When SnSe2 (tin diselenide) [No. 139] is calculated with HSE06 (remark: doubtful), the DOS near EF (about ±0.2 eV) is 0.480 states/eV per atom.
We ran rVV10 on ZrTe2 (zirconium ditelluride) [No. 166] and found that its lowest zone-center optical phonon frequency (negative if imaginary) is 15.57 cm^-1.
When K2O [P42/mnm] is calculated with PET-OMAD-S (machine-learned potential), the atomic volume is 25.2 Å^3/atom. In experiments on K2O (Fm-3m), the volume is 22.22 Å³/atom (diffraction).
We ran r2SCAN+D3(BJ) on Ti2WMoS2Se6 [No. 25] ((010) biaxial strain, ε∥ = +2%, ε⊥ = 0) and found that its lowest zone-center optical phonon frequency (negative if imaginary) is 20.74 cm^-1.
We ran HSE06 on Cs3InP2 [Ibam] and found that its calculated bandgap energy is 1.30 eV.
We ran HSE06 on SrCuO6I [P312] (+1.5% uniaxial strain along [1-100]) (remark: doubtful: two programs disagree under PBEsol) and found that its calculated bandgap energy is 2.66 eV.
When ZrCoZnIn [No. 216] is calculated with WC, the DOS near EF (about ±0.2 eV) is 0.406 states/eV per atom and the average band velocity magnitude at EF is 1.881 10⁵ m/s.
We ran r2SCAN+D3(BJ) on MgIn2Se4 [I-4] and found that its average high-frequency dielectric constant is 5.849 and its mean long-wavelength refractive index is 2.418.
When BaSr2Mg [Fm-3m] is calculated with SCAN (remark: doubtful), the DOS near EF (about ±0.2 eV) is 0.823 states/eV per atom and the average band velocity magnitude at EF is 3.285 10⁵ m/s.
When inverse perovskite Sr3PbO (+1% (110) biaxial strain) is calculated with PBEsol, the lowest zone-center optical phonon frequency (negative if imaginary) is 63.84 cm^-1.
We ran HSE06 on 9R perovskite barium metasilicate (+2.4% (11-20) biaxial strain) and found that its calculated bandgap energy is 4.94 eV.
We ran r2SCAN on GaB3N3As [No. 160] (at the lattice parameters of AlB3N3As) and found that its mean nearest-neighbour (NN) spacing is 1.611 Å and its average distance from the Ga site to its 3 nearest neighbors is 1.867 Å.
When NaPS [No. 11] is calculated with SCAN, the ΔHf is -0.71 eV atom⁻¹.
We ran HSE06 on TiMoS3Se [No. 8] and found that its calculated bandgap energy is 0.00 eV.
We ran PBEsol on Hf2TaNbN4 [No. 156] (remark: without LO-TO splitting) and found that its top zone-centre optical mode is 658 cm^-1.
We ran HSE06 on AcInSe2 [No. 166] and found that its calculated bandgap energy is 1.89 eV.
When CoSnCl4F2 [P-1] is calculated with LDA+U, the total magnetic moment per atom is 0.38 μB per atom.
We ran HSE06 on ordered Hf0.5Zr0.5O2 [No. 59] (under +1.5% shear between [010] and [100]) and found that its calculated smallest valence-to-conduction band gap at the same k-point is 5.884 eV.
We ran B1WC on YWN3 [No. 6] (+1.2% (001) biaxial strain) and found that its calculated smallest valence-to-conduction band gap at the same k-point is 2.037 eV.
When BaSrAg4Ge2Si2 [No. 38] (+4.5% (001) biaxial strain) is calculated with HSE06 (remark: doubtful), the E(ε) − E(0) is 25.99 meV per atom.
We ran SG4 on rhombohedral LaAlO3 [R-3c] (-3% biaxial strain in the (0001) plane) (remark: without LO-TO splitting) and found that its top zone-centre optical mode is 821 cm^-1.
We ran PBEsol on MgHg4STe4 [No. 44] (-1% [001] uniaxial strain) and found that its atomic volume is 31.9 Å^3/atom.
We ran HSE06 on SrCaSn3O8 [No. 8] and found that its calculated bandgap energy is 4.19 eV.
When In6AlN6Sb [No. 160] is calculated with MACE-MPA-0 (machine-learned potential), the atomic volume is 18.3 Å^3/atom.